| compound | space group | case | method | remark | highest phonon wavenumber at q = 0 (without LO–TO splitting) [1/cm] | experiment |
|---|---|---|---|---|---|---|
| wurtzite cadmium(II) selenide | - | uniaxially strained by -3% along [0001] | PBE+D3 | without LO-TO splitting | 191 | - |
| orthorhombic InAl₂N₃ | Cmc2₁ | - | DFT (PBE) | without LO-TO splitting | 693 | - |
| Al3GaN4 | Pm-3m | at 3 GPa | DFT (PBEsol) | without LO-TO splitting | 687 | - |
| 4H-germanium | - | (0001) biaxial strain, ε = -1% | GFN1-xTB (tight binding) | without LO-TO splitting | 238 | unstrained Ge (diamond cubic, Fd-3m): highest zone-centre phonon = 300.5 cm⁻¹ (300 K, micro-Raman spectroscopy) |
| In3Al2As3Bi2 | R3m | - | PET-OMat-S (machine-learned potential) | without LO-TO splitting | 329 | - |
| Na3As-type trirubidium antimonide | - | - | DFT (PBEsol) | without LO-TO splitting | 93 | - |
| orthorhombic CuY₂TlS₄ | Cmcm | - | PET-MAD-S 1.6 (machine-learned potential) | without LO-TO splitting | 328 | - |
| monoclinic NiCo₂RuSi₈ | C2/m | - | SevenNet-0 (machine-learned potential) | without LO-TO splitting | 350 | - |